Computed values

EAM (force field) run on Co5CuAg6 (Cmmm) finished: V/N = 14.4 Å³/atom
r2SCAN+D3(BJ) run on CuNbS3 (P21/m) finished: V/N = 16.5 Å³/atom
HSE run on TlScO2 (Ima2) finished: V/N = 18.3 Å³/atom
PBEsol+D3(BJ) run on Ag6AsPS6 (R3) (remark: doubtful: it relaxed to a cell whose proportions differ from the given one's by over 8%) finished: V/N = 18.2 Å³/atom
rigid-ion Morse (force field) run on MgAl2O4 spinel (Fd-3m), -1% biaxial strain in the (110) plane finished: V/N = 9.3 Å³/atom [expt.: unstrained MgAl2O4 (Fd-3m): volume = 9.42 Å³/atom (diffraction)]
rev-vdW-DF2 run on WSn3Se8 (P2/m) finished: V/N = 25.2 Å³/atom
r²SCAN run on Bi2Si2O7 (C2/m), ε_biax = +1% in the (001) plane finished: V/N = 14.0 Å³/atom
GGA-PBEsol run on chalcopyrite BeGeN2 finished: V/N = 9.2 Å³/atom